Q: What does r2SCAN+rVV10 give for Zn3Cu2Ba(21-31) surface (space group P6/mmm, #191)?
A: The surface energy per unit area is 0.94 J/m².

Task: estimate the the RPA on formation and cohesion (on r2SCAN's orbitals) result for Sn3Ce (space group Pm-3m, #221) (remark: from white Sn).
Answer: formation energy in the random phase approximation -0.56 eV/atom
Measurements on Sn3Ce (Pm-3m) find a formation enthalpy of -234 kJ/mol (give or take 0.021, by direct calorimetry).

Q: What does r²SCAN give for Ni8Si (space group I4/mmm)?
A: The density is 8.77 g/cm3, the signed distance to the hull of all other phases (positive above) is 27 meV per atom, the cohesive energy (E_coh) is 4.82 eV/atom and the DOS(E_F) is 0.82 per eV per atom.

Task: estimate the r²SCAN result for Rh3Si7 (space group Im-3m, #229).
Answer: atomic volume 14.5 Å³ per atom

Task: estimate the r²SCAN result for Au2Pd3Ba(10-10) surface (space group P6/mmm, #191).
Answer: surface energy per unit area 1.12 J/m²

Q: What does r²SCAN give for Al12GaSc11N24(11-1) surface (space group Pm, #6)?
A: The surface energy per unit area is 1.85 J/m².

Q: What does the study of a defect (r2SCAN+rVV10, against HSE06's band edges) give for interstitial Al in HoSeBr (space group Pmmn)?
A: The defect formation energy E_f (E_F at midgap, most favorable chemical potentials) is 1.60 eV and the midgap interstitial formation energy E_form relative to the elemental phase is 1.60 eV.

Q: What does HSE give for ScBi7Ge8Te20 (space group P3m1, #156)?
A: The calculated bandgap energy is 1.18 eV.

Q: What does r²SCAN give for FeCo4Ga (space group C2/m)?
A: The density is 8.71 g/cm3, the signed distance to the hull of all other phases (positive above) is 57 meV per atom, the cohesive energy (E_coh) is 4.52 eV/atom and the DOS(E_F) is 0.68 per eV per atom.

Q: What does RPBE give for SnY6S4(130) surface (space group Cmcm, #63) (remark: on (130), next to Y)?
A: The DFT-RPBE H2 dissociation barrier starting from the gas-phase molecule is 0.11 eV, the RPBE energy of the H2 dissociation transition state relative to the gas-phase molecule and clean surface is 0.11 eV and the RPBE dissociative adsorption energy of H2 (adjacent fragments) is -0.79 eV.

Task: estimate the r²SCAN result for Ni4ThB(10-10) surface (space group P6/mmm, #191) (spin polarisation off).
Answer: surface energy per unit area 2.04 J/m²

Q: What does optB86b-vdW give for TaHfSe (space group P4/nmm, #129)?
A: The E_form is -0.77 eV/atom.